formula & symmetry & case & theory & atomic volume [A^3/atom] & experiment \\
\hline
tetragonal perovskite barium titanium oxide & - & - & PET-MAD-S 1.6 (machine-learned potential) & 12.9 & volume 12.86 Å³/atom (diffraction) \\
SiGe & Pmma, No. 51 & (010) plane strained biaxially by +3% & r2SCAN meta-GGA & 22.5 & - \\
CuAu-I ordered InGaAs₂ & P-4m2, No. 115 & under an applied pressure of 1.5 GPa & PET-MAD-S 1.6 (machine-learned potential) & 25.0 & - \\
titania & Fd-3m, No. 227 & (001) plane strained biaxially by +1.5% & PET-OMAD-S+D3(BJ) (machine-learned potential) & 24.0 & unstrained TiO2 (P42/mnm): volume 10.40 Å³/atom (diffraction) \\
TaNbMo2Ni12 & Pmm2 & - & MACE-MPA-0 (machine-learned potential) & 12.2 & - \\
Sc2InN3 & P-3m1 & - & PET-MAD-S 1.6 (machine-learned potential) & 11.7 & - \\
HfSSe & P3m1, No. 156 & (0001) plane strained biaxially by +1% & PBE+D3(BJ) & 23.2 & - \\
TaNb5N6 & P-62m & -1.6% biaxial strain in the (0001) plane & DFT (PBEsol) & 10.2 & - \\